DFT results

With DFT-LDA, we obtain for the (110) surface plane of MoGeO$_{4}$ [I4$_{1}$md] (thickness t = 6.8 Å) a maximum atom-resolved spin moment of 0.000 Bohr magnetons. Calculations on Bi$_{Sb}$ (next to 6 Se) in Sb$_{2}$Se$_{2}$Te [R3m] (1 out of 14) with r2SCAN+rVV10 yield a calculated maximum bandgap in the neighbourhood of the Fermi energy of 0.520 eV and a calculated E$_{LUMO}$ − E$_{HOMO}$ of 0.520 eV. With hybrid DFT (HSE06), we obtain for Al$_{C}$ in CSiO$_{4}$ [P2$_{1}$] (1 out of 4) a calculated maximum bandgap in the neighbourhood of the Fermi energy of 7.133 eV, a calculated E$_{LUMO}$ − E$_{HOMO}$ of 0.567 eV, a total spin moment per cell of 1 Bohr magnetons and a maximum atom-resolved spin moment of 0.312 Bohr magnetons. With PBEsol+SOC, we obtain for Ag$_{6}$NiRh$_{2}$Au$_{3}$ [Cmmm] a total magnetic moment per atom of 0.1 Bohr magnetons per atom. With DFT (r2SCAN), we obtain for the (11$\bar{2}$0) surface plane of Co$_{2}$Pd$_{3}$Ni [P3m1] (thickness t = 6.6 Å) a work function φ of 4.5 eV. Calculations on the (101) surface of Ta5W4Cu [P4/mmm] (12.6 Å film) with r2SCAN+SOC yield a calculated bandgap energy of 0.0 eV. Calculations on Vac$_{Ir}^{0}$ in Ca$_{5}$Ir$_{2}$Bi [Fmmm] (32-atom simulation cell, with respect to the elemental phases) with DFT-LDA (remark: doubtful: it includes the strain energy of another functional's geometry) yield a formation energy E$_{f}$ of 0.9 eV. Calculations on La$_{Y}$ (15-fold site) in Y$_{5}$AgZn$_{2}$ [Fmmm] (1 out of 20) with HSE12 yield an electronic density of states near the Fermi level (within about 0.4 eV) of 0.741 states/eV per atom. Calculations on Ti3Fe2Pd [P4/mmm] with DFT (PBEsol) (remark: without LO-TO splitting) yield a maximum zone-center phonon frequency (no LO-TO splitting) of 333 cm⁻¹. With r2SCAN+rVV10, we obtain for Vac$_{O}^{0}$ (site 1 of 2) in PdO$_{2}$F$_{2}$ [P$\bar{1}$] (30-atom host supercell) a mean outward displacement of first-shell atoms from the defect site of -0.554 Å and a largest host-atom relaxation distance of 0.637 Å. Calculations on Si$_{As}$ in Cs$_{2}$Sr$_{2}$PAs [P4mm] (25% Si doping) with TPSS (remark: doubtful: differences from other cells or methods may come from unequal k-meshes, smearings or other settings) yield a maximum atom-resolved spin moment of 0.181 Bohr magnetons. Calculations on S$_{As}$ in SrAuAs [P6$_{3}$/mmc] (1 out of 8) with MS-PBEl yield an energy of substitution of 0.5 eV. With rigid-ion Morse (force field), we obtain for Sr-åkermanite (Sr$_{2}$MgSi$_{2}$O$_{7}$) a V/N of 15 Å³/atom. Experimentally, it has a volume of 13.81 Å³/atom (293 K, diffraction). With HISS, we obtain for Vac$_{Fe}^{0}$ in Mn$_{5}$FeGe$_{3}$ [P6$_{3}$/mcm] (36-atom host supercell) an electronic density of states near the Fermi level (within about 0.4 eV) of 0.368 states/eV per atom, a DOS spin polarization near E$_{F}$ of -27.93 %, a total spin moment per cell of 84.65 Bohr magnetons and a maximum atom-resolved spin moment of 4.019 Bohr magnetons. Calculations on Tl$_{2}$Se$_{3}$ [P$\bar{1}$] with hybrid DFT (HSE06) yield a calculated maximum bandgap in the neighbourhood of the Fermi energy of 1.060 eV and a calculated E$_{LUMO}$ − E$_{HOMO}$ of 1.060 eV. Calculations on the (010) surface plane of AuGaSe$_{2}$ [Pna2$_{1}$] (thickness t = 12.8 Å) with hybrid DFT (HSE06) yield a calculated bandgap energy of 2.5 eV. With DFT (PBEsol), we obtain for AgZnPS$_{3}$O [P1] an electron effective mass of 0.29 m₀. Calculations on In substituting for Co in Ca2CoSi2O7 [P-421m] (1 in 4) with DFT (PBEsol) yield a total spin moment per cell of 8.074 Bohr magnetons and a maximum atom-resolved spin moment of 2.356 Bohr magnetons. Calculations on Zn$_{Ir}^{0}$ in Sc$_{4}$IrNi$_{2}$Zn [R$\bar{3}$m] (32-atom simulation cell, with respect to the elemental phases) with hybrid DFT (HSE06) (remark: doubtful: it includes the strain energy of another functional's geometry) yield a formation energy E$_{f}$ of 2.2 eV. With PET-OMat-S (machine-learned potential), we obtain for RhZn$_{2}$Ga [P6$_{3}$/mmc] a ΔH$_{f}$ of -0.3 eV atom⁻¹. Calculations on Vac$_{Se}^{0}$ in Hf$_{4}$AlC$_{2}$Se [P$\bar{6}$m2] (32-atom host supercell) with hybrid DFT (HSE06) yield an electronic density of states near the Fermi level (within about 0.4 eV) of 0.218 states/eV per atom. Calculations on Vac$_{Al}^{0}$ in SrMgIn$_{2}$Al [I$\bar{4}$m2] (25-atom host supercell) with hybrid DFT (HSE06) yield an electronic density of states near the Fermi level (within about 0.4 eV) of 0.336 states/eV per atom. Calculations on Hf$_{Ni}^{0}$ in HfNiGe$_{2}$ [P4/nmm] (32-atom host supercell) with HISS yield an electronic density of states near the Fermi level (within about 0.4 eV) of 0.357 states/eV per atom. Calculations on AgCuSb [P4/nmm] with vdW-DF3-opt2 yield a C33 of 146.5 GPa, a C44 of 13.62 GPa, a ν$_{H}$ of 0.393, a polycrystalline longitudinal sound velocity of 3.627 km s⁻¹, a transverse wave speed c$_{T}$ in a polycrystalline solid of 1.526 km s⁻¹ and a Debye temperature (elastic) of 193.3 K. With DFT (PBEsol), we obtain for Ca$_{2}$Pb$_{4}$TeSe$_{3}$S$_{2}$ [Pmm2] a V/N of 28 Å³/atom. With AM05, we obtain for ScNiZn$_{4}$ [Pmma] an electronic density of states near the Fermi level (within about 0.4 eV) of 0.498 states/eV per atom. With DFT (r2SCAN), we obtain for CsBiSTe [R3m] a C44 of 19.38 GPa, a ν$_{H}$ of 0.275, a polycrystalline longitudinal sound velocity of 3.061 km s⁻¹, a transverse wave speed c$_{T}$ in a polycrystalline solid of 1.706 km s⁻¹ and a Debye temperature (elastic) of 171.7 K. With revTPSS, we obtain for Bi$_{3}$As$_{5}$Se$_{12}$ [Pm] (remark: doubtful: it includes the strain energy of another functional's geometry) an energy relative to the composition-weighted average of Bi$_{2}$Se$_{3}$ and As$_{2}$Se$_{3}$ in their Pnma forms of 25.24 meV per atom. Calculations on MgBe$_{2}$S$_{3}$ [Cc] with DFT (PBEsol) yield a V/N of 17 Å³/atom. Calculations on V$_{3}$Mo$_{4}$ [I4/mmm] with DFT (r2SCAN) yield a ΔH$_{f}$ of -0.1 eV atom⁻¹. With PET-OMat-S (machine-learned potential), we obtain for Ac$_{i}^{0}$ in AcOH [R$\bar{3}$m] (24-atom simulation cell, with respect to the elemental phases) a formation energy E$_{f}$ of 5.3 eV. With DFT (r2SCAN), we obtain for the (001) surface of TiSiO4 [P-421m] (11.4 Å film) a calculated bandgap energy of 2.0 eV.